a learned potential, on a structure that the potential relaxed and DFT didn't predicts that Co$_4$WTaB$_2$ (P2$_1$/m, no. 11) has a volume by a learned potential, on a structure that it relaxed and DFT didn't of 10.38 Å³ per atom, a formation energy by a learned potential, on a structure that it relaxed and DFT didn't of -0.352 eV per atom and an energy above rivals by a learned potential, on a structure that it relaxed and DFT didn't of 24 meV per atom.

a learned potential, on a structure that the potential relaxed and DFT didn't predicts that Be$_4$Mo$_3$B$_4$ (I4/mmm, no. 139) has a volume by a learned potential, on a structure that it relaxed and DFT didn't of 8.79 Å³ per atom, a formation energy by a learned potential, on a structure that it relaxed and DFT didn't of -0.286 eV per atom and an energy above rivals by a learned potential, on a structure that it relaxed and DFT didn't of 38 meV per atom.

a learned potential, on a structure that the potential relaxed and DFT didn't predicts that MoMg$_3$N$_4$ (P$\bar{1}$, no. 2) has a volume by a learned potential, on a structure that it relaxed and DFT didn't of 11.32 Å³ per atom, a formation energy by a learned potential, on a structure that it relaxed and DFT didn't of -0.773 eV per atom and an energy above rivals by a learned potential, on a structure that it relaxed and DFT didn't of 84 meV per atom.

a learned potential, on a structure that the potential relaxed and DFT didn't predicts that Pd$_4$Co$_2$S (P4/mmm, no. 123) has a volume by a learned potential, on a structure that it relaxed and DFT didn't of 14.17 Å³ per atom, a formation energy by a learned potential, on a structure that it relaxed and DFT didn't of -0.041 eV per atom and an energy above rivals by a learned potential, on a structure that it relaxed and DFT didn't of 151 meV per atom.

a learned potential, on a structure that the potential relaxed and DFT didn't gives AuMoNbHf (P4/nmm, no. 129) a volume by a learned potential, on a structure that it relaxed and DFT didn't of 17.69 Å³ per atom, a formation energy by a learned potential, on a structure that it relaxed and DFT didn't of -0.247 eV per atom and an energy above rivals by a learned potential, on a structure that it relaxed and DFT didn't of 93 meV per atom.

a learned potential, on a structure that the potential relaxed and DFT didn't gives CaNi (I41/a) a volume by a learned potential, on a structure that it relaxed and DFT didn't of 21.16 Å³ per atom, a formation energy by a learned potential, on a structure that it relaxed and DFT didn't of -0.023 eV per atom and an energy above rivals by a learned potential, on a structure that it relaxed and DFT didn't of 88 meV per atom.

a learned potential, on a structure that the potential relaxed and DFT didn't predicts that Ti$_2$ScMnN$_3$ (P4/nmm, no. 129) has a volume by a learned potential, on a structure that it relaxed and DFT didn't of 10.40 Å³ per atom, a formation energy by a learned potential, on a structure that it relaxed and DFT didn't of -1.542 eV per atom and an energy above rivals by a learned potential, on a structure that it relaxed and DFT didn't of 91 meV per atom.

a learned potential, on a structure that the potential relaxed and DFT didn't gives YBeH2BO5 (P21/c) a volume by a learned potential, on a structure that it relaxed and DFT didn't of 8.07 Å³ per atom, a formation energy by a learned potential, on a structure that it relaxed and DFT didn't of -2.662 eV per atom and an energy above rivals by a learned potential, on a structure that it relaxed and DFT didn't of 65 meV per atom.

a learned potential, on a structure that the potential relaxed and DFT didn't predicts that Mg$_2$HBO$_4$ (Imm2, no. 44) has a volume by a learned potential, on a structure that it relaxed and DFT didn't of 13.75 Å³ per atom, a formation energy by a learned potential, on a structure that it relaxed and DFT didn't of -2.608 eV per atom and an energy above rivals by a learned potential, on a structure that it relaxed and DFT didn't of 89 meV per atom.

a learned potential, on a structure that the potential relaxed and DFT didn't predicts that BaSi$_2$O$_5$ (P31m, no. 157) has a volume by a learned potential, on a structure that it relaxed and DFT didn't of 13.56 Å³ per atom, a formation energy by a learned potential, on a structure that it relaxed and DFT didn't of -3.240 eV per atom and an energy above rivals by a learned potential, on a structure that it relaxed and DFT didn't of 90 meV per atom. When BaSi2O5 (Pnma) is measured, the volume is 15.05 Å³/atom (diffraction) and the formation enthalpy is -609 kcal/mol (298 K).

a learned potential, on a structure that the potential relaxed and DFT didn't gives SnZn$_2$Si$_2$O$_7$ (Pmn2$_1$, no. 31) a volume by a learned potential, on a structure that it relaxed and DFT didn't of 13.15 Å³ per atom, a formation energy by a learned potential, on a structure that it relaxed and DFT didn't of -2.417 eV per atom and an energy above rivals by a learned potential, on a structure that it relaxed and DFT didn't of 53 meV per atom.

a learned potential, on a structure that the potential relaxed and DFT didn't gives AgHgIn3Sb4 (P-43m) a volume by a learned potential, on a structure that it relaxed and DFT didn't of 30.91 Å³ per atom, a formation energy by a learned potential, on a structure that it relaxed and DFT didn't of -0.031 eV per atom and an energy above rivals by a learned potential, on a structure that it relaxed and DFT didn't of 104 meV per atom.

a learned potential, on a structure that the potential relaxed and DFT didn't gives HB$_3$O$_5$ (P2$_1$, no. 4) a volume by a learned potential, on a structure that it relaxed and DFT didn't of 6.88 Å³ per atom, a formation energy by a learned potential, on a structure that it relaxed and DFT didn't of -2.397 eV per atom and an energy above rivals by a learned potential, on a structure that it relaxed and DFT didn't of 39 meV per atom.

a learned potential, on a structure that the potential relaxed and DFT didn't predicts that V$_4$Co$_3$ZnO$_{14}$ (P6$_3$, no. 173) has a volume by a learned potential, on a structure that it relaxed and DFT didn't of 15.22 Å³ per atom, a formation energy by a learned potential, on a structure that it relaxed and DFT didn't of -1.882 eV per atom and an energy above rivals by a learned potential, on a structure that it relaxed and DFT didn't of 184 meV per atom.

a learned potential, on a structure that the potential relaxed and DFT didn't predicts that TiCuPb$_2$O$_5$ (I4mm, no. 107) has a volume by a learned potential, on a structure that it relaxed and DFT didn't of 14.91 Å³ per atom, a formation energy by a learned potential, on a structure that it relaxed and DFT didn't of -1.713 eV per atom and an energy above rivals by a learned potential, on a structure that it relaxed and DFT didn't of 79 meV per atom.

a learned potential, on a structure that the potential relaxed and DFT didn't predicts that CdAgAs (Pnma, no. 62) has a volume by a learned potential, on a structure that it relaxed and DFT didn't of 20.08 Å³ per atom, a formation energy by a learned potential, on a structure that it relaxed and DFT didn't of 0.005 eV per atom and an energy above rivals by a learned potential, on a structure that it relaxed and DFT didn't of 98 meV per atom.

a learned potential, on a structure that the potential relaxed and DFT didn't gives Sr$_3$C$_4$Te (P$\bar{1}$, no. 2) a volume by a learned potential, on a structure that it relaxed and DFT didn't of 23.36 Å³ per atom, a formation energy by a learned potential, on a structure that it relaxed and DFT didn't of -0.615 eV per atom and an energy above rivals by a learned potential, on a structure that it relaxed and DFT didn't of 38 meV per atom.

a learned potential, on a structure that the potential relaxed and DFT didn't gives Al$_3$Ta$_4$ (P6/mmm, no. 191) a volume by a learned potential, on a structure that it relaxed and DFT didn't of 16.48 Å³ per atom, a formation energy by a learned potential, on a structure that it relaxed and DFT didn't of -0.229 eV per atom and an energy above rivals by a learned potential, on a structure that it relaxed and DFT didn't of 57 meV per atom.

a learned potential, on a structure that the potential relaxed and DFT didn't predicts that HfLa$_2$O$_4$ (Cmce, no. 64) has a volume by a learned potential, on a structure that it relaxed and DFT didn't of 14.77 Å³ per atom, a formation energy by a learned potential, on a structure that it relaxed and DFT didn't of -3.376 eV per atom and an energy above rivals by a learned potential, on a structure that it relaxed and DFT didn't of 183 meV per atom.

a learned potential, on a structure that the potential relaxed and DFT didn't gives LiSi$_3$BO$_8$ (P1, no. 1) a volume by a learned potential, on a structure that it relaxed and DFT didn't of 11.30 Å³ per atom, a formation energy by a learned potential, on a structure that it relaxed and DFT didn't of -2.994 eV per atom and an energy above rivals by a learned potential, on a structure that it relaxed and DFT didn't of 53 meV per atom.

a learned potential, on a structure that the potential relaxed and DFT didn't predicts that Hg$_4$TlSbTe$_3$ (P$\bar{4}$3m, no. 215) has a volume by a learned potential, on a structure that it relaxed and DFT didn't of 33.08 Å³ per atom, a formation energy by a learned potential, on a structure that it relaxed and DFT didn't of -0.066 eV per atom and an energy above rivals by a learned potential, on a structure that it relaxed and DFT didn't of 89 meV per atom.

a learned potential, on a structure that the potential relaxed and DFT didn't predicts that PtLa$_2$Se (Cmcm, no. 63) has a volume by a learned potential, on a structure that it relaxed and DFT didn't of 26.39 Å³ per atom, a formation energy by a learned potential, on a structure that it relaxed and DFT didn't of -1.629 eV per atom and an energy above rivals by a learned potential, on a structure that it relaxed and DFT didn't of 48 meV per atom.

a learned potential, on a structure that the potential relaxed and DFT didn't predicts that Nb$_6$Si (I4/mcm, no. 140) has a volume by a learned potential, on a structure that it relaxed and DFT didn't of 17.45 Å³ per atom, a formation energy by a learned potential, on a structure that it relaxed and DFT didn't of -0.050 eV per atom and an energy above rivals by a learned potential, on a structure that it relaxed and DFT didn't of 224 meV per atom.

a learned potential, on a structure that the potential relaxed and DFT didn't predicts that NiFe$_2$ (I4/mmm, no. 139) has a volume by a learned potential, on a structure that it relaxed and DFT didn't of 11.40 Å³ per atom, a formation energy by a learned potential, on a structure that it relaxed and DFT didn't of -0.029 eV per atom and an energy above rivals by a learned potential, on a structure that it relaxed and DFT didn't of 24 meV per atom.

a learned potential, on a structure that the potential relaxed and DFT didn't gives ZrRuP2 (Pbca) a volume by a learned potential, on a structure that it relaxed and DFT didn't of 15.65 Å³ per atom, a formation energy by a learned potential, on a structure that it relaxed and DFT didn't of -0.891 eV per atom and an energy above rivals by a learned potential, on a structure that it relaxed and DFT didn't of 201 meV per atom.

a learned potential, on a structure that the potential relaxed and DFT didn't gives MnPt2AsF3 (P2_1/m) a volume by a learned potential, on a structure that it relaxed and DFT didn't of 17.17 Å³ per atom, a formation energy by a learned potential, on a structure that it relaxed and DFT didn't of -1.370 eV per atom and an energy above rivals by a learned potential, on a structure that it relaxed and DFT didn't of 425 meV per atom.

a learned potential, on a structure that the potential relaxed and DFT didn't gives AlBiTe$_3$ (P2$_1$/m, no. 11) a volume by a learned potential, on a structure that it relaxed and DFT didn't of 33.55 Å³ per atom, a formation energy by a learned potential, on a structure that it relaxed and DFT didn't of -0.319 eV per atom and an energy above rivals by a learned potential, on a structure that it relaxed and DFT didn't of 62 meV per atom.

a learned potential, on a structure that the potential relaxed and DFT didn't predicts that MnRe$_2$C (P$\bar{6}$m2, no. 187) has a volume by a learned potential, on a structure that it relaxed and DFT didn't of 11.58 Å³ per atom, a formation energy by a learned potential, on a structure that it relaxed and DFT didn't of 0.115 eV per atom and an energy above rivals by a learned potential, on a structure that it relaxed and DFT didn't of 165 meV per atom.

a learned potential, on a structure that the potential relaxed and DFT didn't predicts that Al$_2$Be$_7$Sb$_2$O$_{14}$ (P3m1, no. 156) has a volume by a learned potential, on a structure that it relaxed and DFT didn't of 9.08 Å³ per atom, a formation energy by a learned potential, on a structure that it relaxed and DFT didn't of -2.762 eV per atom and an energy above rivals by a learned potential, on a structure that it relaxed and DFT didn't of 89 meV per atom.

a learned potential, on a structure that the potential relaxed and DFT didn't predicts that Zn3As2 (Aea2) has a volume by a learned potential, on a structure that it relaxed and DFT didn't of 20.51 Å³ per atom, a formation energy by a learned potential, on a structure that it relaxed and DFT didn't of -0.212 eV per atom and an energy above rivals by a learned potential, on a structure that it relaxed and DFT didn't of 8 meV per atom. As measured, Zn3As2 (Pn-3m) has a volume of 19.61 Å³/atom (diffraction). As measured, Zn3As2 (phase not stated) has a formation enthalpy of -32 kcal/mol (298 K).

a learned potential, on a structure that the potential relaxed and DFT didn't gives Ca3V5O12 (P21) a volume by a learned potential, on a structure that it relaxed and DFT didn't of 11.60 Å³ per atom, a formation energy by a learned potential, on a structure that it relaxed and DFT didn't of -2.785 eV per atom and an energy above rivals by a learned potential, on a structure that it relaxed and DFT didn't of 89 meV per atom.

a learned potential, on a structure that the potential relaxed and DFT didn't predicts that PtBiO$_2$ (P2$_1$/m, no. 11) has a volume by a learned potential, on a structure that it relaxed and DFT didn't of 15.33 Å³ per atom, a formation energy by a learned potential, on a structure that it relaxed and DFT didn't of -0.600 eV per atom and an energy above rivals by a learned potential, on a structure that it relaxed and DFT didn't of 272 meV per atom.